Computed values

Cu₂InO₄Sc (P3̄1m), +3% [0001] uniaxial strain by GLLB-SC -> m_h* (harmonic average over directions) 2.560 m0
Al₂LuO₆Y (P3̄m1), +3.6% axial strain along [0001] at fixed cross-section by HSE06@PBE -> calculated E_gap 5.2 eV
CaSc2ZrO6 (P4/mmm) by SevenNet-0+D3(BJ) (machine-learned potential) (remark: without LO-TO splitting) -> highest Γ-point phonon frequency 810 cm^-1
Co₆HfSi₆Zr₂ (C2/m), +1.5% [100] uniaxial strain by MS2 -> average DOS within approximately ±0.4 eV of the Fermi level 0.427 states/eV per atom, total energy per atom referenced to zero strain 2.695 meV atom⁻¹, uniaxial stress σ (positive in tension) 4.506 GPa
tetragonal BiBrO (P4/nmm) by LDA -> electron band mass 0.40 m0
Ga4Al4NP7 (Cm) by r²SCAN -> electron band mass 0.22 m0
ZrC (P63mc) by GGA-PBEsol -> cell volume per atom 16 Å3/atom [measured: ZrC (Fm-3m): volume = 12.98 Å³/atom (298 K, diffraction)]
Au₄InY (F4̄3m) by r²SCAN (remark: doubtful) -> average DOS within approximately ±0.2 eV of the Fermi level 0.108 states/eV per atom
LiAuO2 (C2/c) by HSE06@PBE -> calculated E_gap 2.9 eV
ordered W₀.₂₅Mo₀.₇₅S₂ (Imm2), (010) in-plane biaxial strain of -1.5% by GFN1-xTB (tight binding) -> m_h* (harmonic average over directions) 1.241 m0
MoN₆Ti₂V₃ (P3m1), P = 10 GPa by GGA-PBE -> calculated E_gap 0.0 eV
CrN₂Nb (P4/mmm), FM by GGA-PBEsol -> ΔH_f -0.9 eV per atom